First-principles data

When Ru2O2F5 (P-1) is calculated with r2SCAN, the volume is 13.8 Å³/atom. When SrZn2F6 (P-31m) is calculated with r2SCAN, the volume is 14.1 Å³/atom. When Ta3Ir4HfSr8O24 (P-1) is calculated with r2SCAN, the volume is 12.7 Å³/atom. We ran r2SCAN on Sn3GaPd2 (Pcca) and found that its volume is 20.4 Å³/atom. When Au2AsP2 (C2/m) is calculated with r2SCAN, the volume is 20.1 Å³/atom. When CoCs2O2 (I4/mmm) is calculated with r2SCAN+rVV10, the volume is 26.0 Å³/atom. When NbSbS2 (R-3m) is calculated with r2SCAN+rVV10, the volume is 22.4 Å³/atom. We ran r2SCAN on RhMgO3 (R-3) and found that its volume is 10.4 Å³/atom. When AlInLiSbO6 (Pna21) is calculated with r2SCAN+rVV10, the volume is 11.0 Å³/atom. When Sn2Ga2Ir4Cs (I4/mmm) is calculated with r2SCAN, the volume is 21.8 Å³/atom. We ran r2SCAN on LaPtP (P-6m2) and found that its volume is 21.2 Å³/atom. When LaBe3N3 (Pm-3n) is calculated with r2SCAN, the volume is 9.1 Å³/atom. When Ta4TiN5 (P63/mmc) is calculated with r2SCAN, the volume is 10.5 Å³/atom. When AgSbO3 (silver antimonate) (C2/m) is calculated with r2SCAN, the volume is 14.3 Å³/atom. Experimentally, AgSbO3 (Fd-3m) has a volume of 13.44 Å³/atom (298 K, diffraction). When LiBiO3 (Pnna) is calculated with r2SCAN+U, the volume is 12.2 Å³/atom. We ran r2SCAN+rVV10 on BaLa2ZnTeSe4 (I4/mcm) and found that its volume is 28.3 Å³/atom. We ran r2SCAN+rVV10 on In2Cd13Se16 (I-42m) and found that its volume is 28.4 Å³/atom. When Zn7HgMg24O32 (P4/mmm) is calculated with r2SCAN, the volume is 9.6 Å³/atom. We ran r2SCAN on AlInRh2 (P4/mmm) and found that its volume is 14.8 Å³/atom. We ran r2SCAN+rVV10 on GaBa3Sb3 (Cmce) and found that its volume is 38.3 Å³/atom. When WC-type zirconium monotelluride is calculated with r2SCAN+rVV10, the volume is 24.0 Å³/atom. In the lab, it shows a volume of 23.63 Å³/atom (diffraction). We ran r2SCAN on Ti3LiO4 (Amm2) and found that its volume is 9.2 Å³/atom. When Al3Ru2Fe (Cmmm) is calculated with r2SCAN, the volume is 13.2 Å³/atom. We ran r2SCAN on Al2CuCo (Fm-3m) and found that its volume is 12.1 Å³/atom. We ran r2SCANh on MoCd8Hg2CuTe8Se4 (Cm) and found that its volume is 31.7 Å³/atom. When WSn3Te5 (Pc) is calculated with HSE06+D3, the volume is 28.0 Å³/atom. When Nb2TaBa2TlO10 (Cmcm) is calculated with r2SCAN, the volume is 15.4 Å³/atom. When Au10MgRb3 (P2/m) is calculated with r2SCAN, the volume is 24.0 Å³/atom. We ran r2SCAN on Fe2AlB2 (Pbam) and found that its volume is 8.9 Å³/atom. Experimentally, Fe2AlB2 (Cmmm) has a volume of 9.28 Å³/atom (diffraction). When Nb16CrBa7O48 (Pm) is calculated with r2SCANh, the volume is 13.8 Å³/atom. We ran r2SCAN+rVV10 on GaCuTeSe (I212121) and found that its volume is 24.2 Å³/atom. When ScLa3O (Pm-3m) is calculated with r2SCAN+rVV10, the volume is 26.6 Å³/atom.